Simulation summary

crystal & space group & case & method & remark & volume [Å³ per atom] & measured \\
\hline
Cu3Au-type PdCu$_{3}$ & - & at 3 gigapascals & HSE & - & 12.5 & PdCu3 (Pm-3m) at ambient pressure: volume = 12.56 Å³/atom (diffraction) \\
In$_{3}$AlP$_{2}$As$_{2}$ & Amm2, No. 38 & uniaxial strain ε = +1% along [001] & HSE & - & 25.7 & - \\
SrAgBi & P63mc & - & vdW-DF-cx+U & - & 28.4 & SrAgBi (P63/mmc): volume = 29.10 Å³/atom (diffraction) \\
HfGaAs & P4/nmm, No. 129 & - & GGA-PBEsol & - & 18.2 & - \\
BaLaCd2Sn2 & P-3m1 & - & r²SCAN & doubtful: it relaxed to a cell whose proportions differ from the given one's by over 8% & 31.6 & - \\
Ag2CdSnSe4 & Pm & - & HISS & - & 28.3 & - \\
Cs$_{2}$AuAs & Cmcm, No. 63 & -0.75% (001) biaxial strain & GGA-PBEsol & - & 34.8 & - \\
SnSiO4 & I-4 & -3.6% uniaxial strain along [100] & GGA-PBEsol & - & 17.3 & - \\
La$_{4}$Zn$_{2}$O & I4/mmm, No. 139 & - & MACE-MPA-0 (machine-learned potential) & - & 26.8 & - \\
Fe$_{3}$CoMn$_{2}$ & P4/mmm, No. 123 & at 2.5 gigapascals & MEAM (force field) & - & 11.7 & - \\
LaNiZnSi & R3m, No. 160 & - & HSE12+SOC & - & 19.0 & - \\
Cd2Zr3O8 & C2/m & - & PET-MAD-S 1.6 (machine-learned potential) & - & 14.1 & - \\
AuZn & P213 & - & SG4 & - & 15.5 & AuZn (Pm-3m): volume = 15.48 Å³/atom (diffraction) \\
TaNb$_{3}$P$_{2}$N$_{2}$ & Cm, No. 8 & - & HSE & - & 13.2 & - \\
Ti$_{4}$Co$_{7}$Ni & P2/m, No. 10 & at 5 gigapascals & GGA-PBEsol & - & 11.5 & - \\
zinc metagermanate & Amm2, No. 38 & - & MACE-MPA-0 (machine-learned potential) & - & 14.8 & - \\
Li & Im-3m & +1.2% uniaxial strain along [001] & r²SCAN & - & 21.0 & unstrained Li (Im-3m): volume = 21.05 Å³/atom (20 K, diffraction) \\
AlBP2 & R3m & at 3 GPa & PET-OMAD-S (machine-learned potential) & - & 15.3 & - \\
SnPb3STe3 & Pmm2 & - & HSE & - & 33.0 & - \\
HfSi$_{2}$C$_{3}$ & P3m1, No. 156 & - & HSE & - & 12.1 & - \\
CrSn$_{2}$ & I4/mmm, No. 139 & - & optB88-vdW & - & 19.2 & CrSn2 (Fddd): volume = 19.60 Å³/atom (diffraction) \\
Mg$_{2}$SeS & Pmc2$_{1}$, No. 26 & - & r²SCAN & - & 24.3 & - \\
Ti$_{2}$NbAl$_{2}$ & Amm2, No. 38 & - & GGA-PBEsol & - & 16.2 & - \\
TlAsF$_{4}$ & C2, No. 5 & - & DFT-LDA & - & 17.0 & - \\
Sn$_{6}$SiGe$_{5}$ & Cm, No. 8 & - & GFN1-xTB (tight binding) & - & 28.0 & - \\
Cd$_{2}$Hg$_{2}$SeS$_{2}$Te & Pm, No. 6 & uniaxial strain ε = -1% along [010] & Hartree-Fock & - & 30.9 & - \\
SrAg$_{2}$S$_{2}$ & P$\bar{3}$m1, No. 164 & - & vdW-DF3-opt1 & - & 21.5 & - \\
RbInSe & P2$_{1}$/m, No. 11 & - & GGA-PBEsol & - & 32.9 & - \\
LuNbO4 & Cmcm & - & GGA-PBEsol & - & 15.4 & - \\
CoNiCu$_{2}$ & I$\bar{4}$m2, No. 119 & - & EAM (force field) & - & 11.4 & - \\
silver bismuth sulphide & P$\bar{4}$m2, No. 115 & - & CAM-B3LYP & - & 28.9 & AgBiS2 (P-3m1): volume = 22.79 Å³/atom (diffraction) \\
cobalt phosphoselenide & P2$_{1}$3, No. 198 & - & GGA-PBEsol & - & 14.0 & - \\